{"formula": "IrNi3Si4", "sg": "Cc, #9", "case": "+0.8% uniaxial deformation along [001]", "xc": "GFN1-xTB (tight binding)", "strain energy per atom [meV atom⁻¹]": 0.410, "σ (uniaxial, tension positive) [GPa]": 0.938}
{"formula": "RuCoAl2", "sg": "I4mm, #107", "xc": "PBE", "remark": "doubtful: it includes the strain energy of another functional's geometry", "formation energy [eV per atom]": -0.61}
{"formula": "WRu2Al", "sg": "Fm-3m, #225", "xc": "SevenNet-l3i5 (machine-learned potential)", "arithmetic mean of the Voigt and Reuss shear moduli [GPa]": 50.66, "modulus of elasticity (Hill average) [GPa]": 142.2, "elastic modulus C11 [GPa]": 273.2, "elastic modulus C12 [GPa]": 230.8, "elastic modulus C44 [GPa]": 89.53, "isotropic Poisson ratio (VRH)": 0.403}
{"formula": "WMo5N6", "sg": "C2/m", "case": "+3% uniaxial strain along [001]", "xc": "PBE", "average DOS within approximately ±0.4 eV of the Fermi level [states/eV per atom]": 0.490}
{"formula": "LiBiO3", "sg": "R-3c", "xc": "PBE", "remark": "doubtful", "hole eff. mass (directional harmonic avg.) [m₀]": 3.089}
{"formula": "TiZrPTe2", "case": "two-dimensional (2D) nanosheet", "xc": "PBEsol", "average DOS within approximately ±0.2 eV of the Fermi level [states/eV per atom]": 0.464}
{"formula": "Si2GeO6", "sg": "C222", "case": "+2% biaxial strain in the (100) plane", "xc": "rigid-ion Morse (force field)", "strain energy per atom [meV atom⁻¹]": 7.165, "avg. in-plane stress (+ = tension) [GPa]": 3.865}
{"formula": "LiCu7O4", "sg": "P2/m, #10", "xc": "B3LYP", "computed bandgap [eV]": 2.74}
{"formula": "La2FeAlO6", "sg": "C2/m, #12", "xc": "revPBE", "net magnetization [μB/atom]": 0.50}
{"formula": "InTe", "case": "sheet", "xc": "r²SCAN+D4", "computed smallest valence-to-conduction band gap at the same k-point [eV]": 2.002}
{"formula": "Sn3GeSi2N8", "sg": "Pm, #6", "case": "+0.75% uniaxial deformation along [010]", "xc": "PBE", "unit cell dimension a [Å]": 8.309, "length of lattice vector b [Å]": 3.228, "lattice parameter c [Å]": 8.338, "theoretical density [g cm⁻³]": 5.095, "average nearest-neighbour interatomic distance [Å]": 1.857, "shortest center-to-vertex distance in the N coordination polyhedron [Å]": 1.732}
{"formula": "titanium monoboride (TiB)", "sg": "Pnma, #62", "case": "biaxially strained by +1.6% in the (001) plane", "xc": "PBEsol", "unit cell dimension a [Å]": 6.158, "length of lattice vector b [Å]": 3.083, "lattice parameter c [Å]": 4.501, "theoretical density [g cm⁻³]": 4.562, "average nearest-neighbour interatomic distance [Å]": 2.086, "shortest center-to-vertex distance in the Ti coordination polyhedron [Å]": 2.345, "experiment": "TiB (Pnma): a = 6.12, b = 3.06, c = 4.56 Å (diffraction, on the paper's own axes); unstrained TiB (Pnma): density = 4.565 g/cm³ (X-ray density)"}
{"formula": "TaMnPtAl", "sg": "F-43m, #216", "xc": "RPBE", "average DOS within approximately ±0.2 eV of the Fermi level [states/eV per atom]": 0.690, "Fermi velocity averaged over the Fermi surface [10⁵ m/s]": 2.441, "electron spin polarization in an energy window around EF [%]": 58.56, "highest spin magnetic moment among all atomic sites [μB]": 0.893}
{"formula": "Al2Cu", "sg": "P-3m1", "case": "-2% biaxial strain in the (0001) plane", "xc": "EAM (force field)", "strain energy per atom [meV atom⁻¹]": 10.38, "avg. in-plane stress (+ = tension) [GPa]": -6.412}
{"formula": "Ca2TiMnO6", "sg": "P4/mmm", "case": "at 4 GPa", "xc": "LDA", "remark": "not the ground state; doubtful", "average DOS within approximately ±0.2 eV of the Fermi level [states/eV per atom]": 0.100, "electron spin polarization in an energy window around EF [%]": 77.71}
{"formula": "InBP2", "sg": "R3m", "xc": "PBE", "theoretical density [g cm⁻³]": 4.204, "average nearest-neighbour interatomic distance [Å]": 2.136, "unit cell dimension a [Å]": 3.683, "lattice parameter c [Å]": 18.93, "average of the 4 shortest interatomic distances from the In site [Å]": 2.475}